TaW [Fd-3m, cubic]
functional: r²SCAN
pressure dependence ∂νi/∂P of the highest-frequency vibration: 1.3 cm-1/GPa
γi of the highest-frequency mode: 1.67
minimum of −∂ln ωi/∂ln V over modes with ωi ≥ 50 cm-1: 1.67
incompressibility: 259 GPa

MgNi₂Sn [Fm-3m, cubic]
functional: r²SCAN
pressure dependence ∂νi/∂P of the highest-frequency vibration: 3.7 cm-1/GPa
γi of the highest-frequency mode: 1.64
minimum of −∂ln ωi/∂ln V over modes with ωi ≥ 50 cm-1: 1.64
incompressibility: 129 GPa

TeSe₂ [R-3m, rhombohedral]
functional: r²SCAN+rVV10
pressure dependence ∂νi/∂P of the highest-frequency vibration: 3.4 cm-1/GPa
γi of the highest-frequency mode: 0.40
minimum of −∂ln ωi/∂ln V over modes with ωi ≥ 50 cm-1: 0.2
incompressibility: 26 GPa

zinc-blende indium phosphide [F-43m, cubic]
functional: r²SCAN+rVV10
pressure dependence ∂νi/∂P of the highest-frequency vibration: 5.6 cm-1/GPa
γi of the highest-frequency mode: 1.32
minimum of −∂ln ωi/∂ln V over modes with ωi ≥ 50 cm-1: 1.32
incompressibility: 71 GPa
measured: bulk modulus = 71 GPa (from measured elastic constants)